First-principles data

Bi2Mg2Sr (space group No. 139), biaxial ε∥ = -1%, (001) plane by r2SCAN -> mean atomic volume 31 Å³/atom
BiCdSrF (space group No. 129), +1% uniaxial strain parallel to [110] by PET-OMat-S (machine-learned potential) -> mean atomic volume 26 Å³/atom
PtRh2Ru (space group No. 119) by PBEsol -> mean atomic volume 14 Å³/atom
Cs2H2S (space group No. 139) by PBEsol -> mean atomic volume 26 Å³/atom
SnRhZrLi (space group No. 216) by WC -> mean atomic volume 17 Å³/atom
ZrAlN2 (space group I41/amd) by HSE06 -> mean atomic volume 10 Å³/atom
orthorhombic divanadium pentoxide (space group No. 59), biaxial ε∥ = -3%, (100) plane by r2SCAN+rVV10 -> mean atomic volume 12 Å³/atom [experiment: unstrained V2O5 (Pmmn): volume = 12.91 Å³/atom (diffraction)]
LaScS3 (space group Cmcm) by BLYP -> mean atomic volume 24 Å³/atom